* LiNiO2 in I41/amd: r2SCAN+U, harmonic r2SCAN+U frequency of the lowest zone-center optical mode (imaginary reported as negative) 190 1/cm, ω_max(Γ) (r2SCAN+U, no LO-TO splitting) 573 1/cm, lowest vibrational frequency among modes that double the unit cell (r2SCAN with Hubbard U, negative for an unstable mode) -253 1/cm, largest imaginary phonon frequency (r2SCAN+U, reported as negative, 0 if none) -253 1/cm, upper limit of the r²SCAN+U phonon spectrum 580 1/cm; vs expt.: LiNiO2 (R-3m): highest zone-centre phonon 545 cm⁻¹ (powder, Raman scattering)
* Al3Li12Sn2Zn3 in Imm2, wavelength: 800, thickness: 10: PBEsol, for the best-conducting or the mean polarisation lowest plasmon energy ħω_p (highest-conductivity or averaged polarization) 1.83 eV
* CO4Pb2 in C2/m: r2SCAN+rVV10 calculated Eg^dir 3.48 eV
* BaHgO2 in P6322: r2SCAN with independent particles and HSE06's gap, at 589 nm optical birefringence at λ = 589 nm (provided ħω is below the direct bandgap) 0.200, n at 589 nm (for ħω < direct Eg) 2.05
* BaFe2Se4 in I4/m: r2SCAN net magnetic moment μ 0.00 μB/atom
* β-BiKSe2: r2SCAN theoretical density 5.51 g/cc, energy relative to competing phases -59 meV/atom, atomisation energy per atom 2.97 eV per atom
* CoH6MgNa in F-43m: r2SCAN max. k_t² 0.0 %, maximum longitudinal piezoelectric coefficient d33 0.6 pC/N, maximum longitudinal piezoelectric stress coefficient 0.04 C/m2, highest e31,f of a substrate-clamped film 0.04 C/m2, piezoelectric voltage coefficient g33 along the direction of its maximum 7.0 mV m/N, maximum piezoelectric energy-harvesting FOM (e31,f)²/(ε_0ε_r) 0.0 GPa
* Hf3P4Sr in R-3m: PBEsol square-wire resistivity ρ (w = 8 nm, T = 300 K) 60.0 μΩ·cm
* KSbSn in P63mc: r2SCAN, of the electrons alone, at long wavelengths birefringence 0.803, refractive index n 3.130
* Ga3P2Sb in Cc: HSE06 formation energy -0.39 eV per atom
* BeK3Sb3Zn2 in P-62m: r2SCAN calculated Eg^dir 0.99 eV
* LaCu2Sn2 in P4/nmm: r2SCAN formation energy -0.50 eV per atom
* beta-ITe in C2/m: r2SCAN+D4 formation energy -0.09 eV per atom; vs expt.: ITe (α, P-1): formation enthalpy -7.91 kJ/mol (298.15 K, e.m.f.)
* ordered LaIn0.5Ga0.5O3 in P21/c: r2SCAN volume per atom 13.0 Å³ per atom
* ScO(OH) in Pmn21: r2SCAN high-frequency relative permittivity 3.82, frequency of the softest optical mode at the Brillouin-zone center 164 1/cm, wavenumber of the highest vibrational mode at the Brillouin zone center with TO–LO splitting 3214 1/cm, average polar-mode frequency ⟨ω⟩ 323 1/cm
* KN2Ta in Cm: HSE06 calculated Eg^dir 3.12 eV; vs expt.: KN2Ta (Pbca): band gap 2.5 eV (powder, diffuse reflectance)
* Na2O3Ti in C2/m: HSE06 volume per atom 10.9 Å³ per atom
* SrTe3 in Cmcm: r2SCAN+rVV10, from the optical spectrum free-carrier plasma energy 5.89 eV
* F4K3Tl in R3m: r2SCAN volume per atom 19.7 Å³ per atom
* Ca3SiO in C2221: HSE06 net magnetic moment μ 0.00 μB/atom
* PRh2 in Fm-3m: r2SCAN r2SCAN resistivity of a square wire of width 8 nm at 300 K 15.9 μΩ·cm
* LiVMo3O12 in P1: r2SCAN+rVV10 theoretical density 4.53 g/cc, energy relative to competing phases 27 meV/atom, atomisation energy per atom 5.66 eV per atom
* GeTiZr in I4/mmm: r2SCAN maximum magnetic moment on an individual atom 0.76 μB, Js 0.00 T, Fermi-level spin polarization magnitude 0.0 %, energy by which FM order is favored over the best competing order -9 meV per magnetic atom
* YNi3Be2 in P6/mmm, pair: Be Ni: PET-OMATPES, in a cluster expansion on structures that the potential relaxed and DFT didn't (remark: or higher) T for full site disorder (MLIP-based CE) 4000 K